Calculated properties

formula & space group & system & theory & remark & result & experiment \\
\hline
Fe₃TeO₆ & R3̄, No. 148 & - & PBEsol & not the ground state & near-Fermi-level density of states (DOS, window half-width ≈ 0.4 eV) 0.515 states/eV per atom; spin polarization ratio near the Fermi energy -94.01 %; maximum local spin moment 3.594 μB & - \\
AlCuCo₂ & Pmmm, No. 47 & lattice fixed to that of Ta₂CuAl & WC & - & near-Fermi-level density of states (DOS, window half-width ≈ 0.2 eV) 1.117 states/eV per atom; spin polarization ratio near the Fermi energy -61.04 %; maximum local spin moment 1.481 μB & - \\
TaCuO₃ & R3̄c, No. 167 & - & PBEsol & - & CBM effective mass 0.57 m0 & - \\
BiV₃Ag₂O₈ & P2/c, No. 13 & - & PBE+U & - & maximum local spin moment 1.880 μB & - \\
PtMoS₄ & - & 2D form & PBEsol & - & near-Fermi-level density of states (DOS, window half-width ≈ 0.2 eV) 0.730 states/eV per atom & - \\
SnTaS₂Se₂ & - & 2D form, biaxially strained in plane by -0.8% & PBE & - & E_vac − EF 5.35 eV & - \\
rocksalt TiN & - & - & r²SCAN & - & atomic volume 9.5 Å³/atom & volume = 9.51 Å³/atom (diffraction) \\
CuNi & Amm2, No. 38 & - & PBEsol & - & a-axis length 4.096 Å; lattice constant b 2.467 Å; c-axis length 4.274 Å; theoretical density 9.400 g/cm^3; ⟨dNN⟩ 2.467 Å & - \\
PbS & - & 2D form & PBE & - & calculated minimum vertical band gap 1.664 eV & - \\
NbTiO₄ & Cmmm, No. 65 & +1.12% [001]/[010] shear strain & LDA & - & near-Fermi-level density of states (DOS, window half-width ≈ 0.2 eV) 0.561 states/eV per atom & - \\
Fe3CoPtNi & P4mm & -1% biaxial strain in the (001) plane & SevenNet-l3i5 (machine-learned potential) & - & atomic volume 11.7 Å³/atom & - \\
TiBi₂MgO₆ & R3̄, No. 148 & - & SevenNet-0+D3(BJ) (machine-learned potential) & - & atomic volume 12.3 Å³/atom & - \\
ordered Sr₀.₅Ba₀.₅HfO₃ & P4/mmm, No. 123 & - & PBEsol & - & modulus of rigidity (Hill average) 106.3 GPa; Hill-averaged Young's modulus 265.0 GPa; C11 360.1 GPa; C12 82.93 GPa; C13 80.69 GPa & - \\
Ag₃Br₂I & P6̄m2, No. 187 & - & PBEsol & doubtful: the gap is so narrow that the bands may be inverted & CBM effective mass 0.16 m0 & - \\
InZn₂LiSe₄ & I4̄2m, No. 121 & pressure: 0.5 GPa & PBEsol & - & directionally averaged hole effective mass (harmonic mean) 0.314 m0 & - \\
MnCsF₃ & Pm3̄m, No. 221 & lattice fixed to that of CsTiF₃ & PBEsol & - & ⟨dNN⟩ 2.309 Å; average Mn-site bond length (6 nearest neighbors) 2.133 Å & - \\